{"formula": "MgLaY", "sg": "I4mm, no. 107", "xc": "OFR2", "electronic density of states near the Fermi level (within about 0.2 eV) [states/eV per atom]": 1.337, "mean Fermi speed [10⁵ m/s]": 2.047}
{"formula": "YCo2BGe(100) surface", "sg": "I4mm, no. 107", "case": "5.6 Å film", "xc": "r2SCAN", "specific surface energy [J m⁻²]": 2.22}
{"formula": "Hf2Nb2In", "sg": "I4/mmm", "case": "Sn substituting for In, 1 in 5", "xc": "MS-PBEl", "electronic density of states near the Fermi level (within about 0.4 eV) [states/eV per atom]": 0.867}
{"formula": "ScVF6", "sg": "Fm-3m, no. 225", "case": "Vac_Sc^0, 32-atom cell, from the pure elements", "xc": "r2SCAN+rVV10", "remark": "doubtful: the run may have ended in a false, metastable or unconverged electronic or spin state", "defect formation enthalpy ΔH_f [eV]": 9.06}
{"formula": "ordered MgSn0.5Si0.5N2", "sg": "P21, no. 4", "case": "As_N (site 4 of 4), 1 in 16", "xc": "optB88-vdW", "remark": "doubtful: it includes the strain energy of another functional's geometry", "substitutional energy [eV]": 2.62}
{"formula": "3R-silver aluminate", "case": "Hg_Al, 1 in 7", "xc": "ωB97X", "computed largest eigenvalue gap in the neighborhood of the Fermi level [eV]": 3.677, "computed HOMO-LUMO gap [eV]": 0.000, "net μ_spin per cell [μB]": 0.999, "maximum local spin moment [μB]": 0.149, "observed": "undoped AgAlO2 (3-layer polytype, R-3m): band gap = 3.2 eV (powder, diffuse reflectance)"}
{"formula": "TaPt9Cu2", "sg": "P4/mmm", "case": "neutral Cu vacancy, 24-atom cell", "xc": "SOGGA", "electronic density of states near the Fermi level (within about 0.4 eV) [states/eV per atom]": 0.892}
{"formula": "Cu2HgSiSe2Te2", "sg": "Fmm2, no. 42", "xc": "PBEsol", "computed HOMO-LUMO gap [eV]": 0.107}